Computed values

## Ni6BiSb (Cmmm)
HSE06 hybrid DFT results
remark: doubtful: it relaxed to a cell whose proportions differ from the given one's by over 8%
V/N: 13.0 Å³/atom

## Ti2Cu4Ni2B (I4/mmm)
r2SCAN meta-GGA results
V/N: 11.9 Å³/atom

## TiSiO4 (I41/a)
r2SCAN meta-GGA results
V/N: 8.9 Å³/atom

## GeSn9 (R3m)
DFT (PBEsol) results
V/N: 33.7 Å³/atom

## K3BiTe4 (I-43m)
SCAN+rVV10 results
V/N: 37.5 Å³/atom

## PbCd2ZnSe4 (Pm), +2.4% biaxial strain in the (001) plane
HSE06 hybrid DFT results
V/N: 29.9 Å³/atom

## Al5P3Se3 (Pmm2)
DFT-LDA results
V/N: 21.8 Å³/atom

## Mg2CdTe2Se (Cmc21)
r2SCAN meta-GGA results
V/N: 31.8 Å³/atom

## ScCuAl2 (C2/m)
HSE06 hybrid DFT results
V/N: 16.5 Å³/atom

## AlSb (F-43m), at 2 GPa
MS-PBEl results
V/N: 29.0 Å³/atom
experiment: AlSb (F-43m) at ambient pressure: volume = 28.86 Å³/atom (diffraction)

## LaIrNi (P-6m2)
r2SCAN meta-GGA results
V/N: 20.4 Å³/atom

## SnGe2C (R3m)
r²SCAN+SOC results
V/N: 19.3 Å³/atom

## Co2SnPb3 (Fmm2)
PET-OMat-S (machine-learned potential) results
V/N: 20.8 Å³/atom

## Lu2Y2GaN5 (R-3m)
DFT (PBEsol) results
V/N: 12.8 Å³/atom

## ZnTaN2 (I41/amd)
r2SCAN meta-GGA results
V/N: 10.3 Å³/atom

## Zr4NbV3W4 (P2/m)
r2SCAN meta-GGA results
V/N: 17.9 Å³/atom

## TiSi2C3 (I-4m2), -0.75% uniaxial strain along [001]
r2SCAN meta-GGA results
V/N: 11.2 Å³/atom

## Ca2Mg4SSe5 (P-1)
PET-OMat-S+D3(BJ) (machine-learned potential) results
V/N: 21.3 Å³/atom

## GaInAs2 (R-3m)
SOGGA results
V/N: 20.3 Å³/atom

## Cd3ZnSe3Te (Pm)
HSE06 hybrid DFT results
V/N: 29.0 Å³/atom

## Y2GaAlN4 (I-4)
SCAN results
V/N: 13.0 Å³/atom

## Cu2Al (Fm-3m)
MS2 results
V/N: 14.8 Å³/atom

## Ni3PdZn4As4 (P-43m)
DFT-LDA results
V/N: 14.9 Å³/atom

## cubic indium mononitride, -1.2% uniaxial strain along [111]
r²SCAN+D4 results
V/N: 15.5 Å³/atom
experiment: unstrained InN (P63mc): volume = 15.39 Å³/atom (diffraction)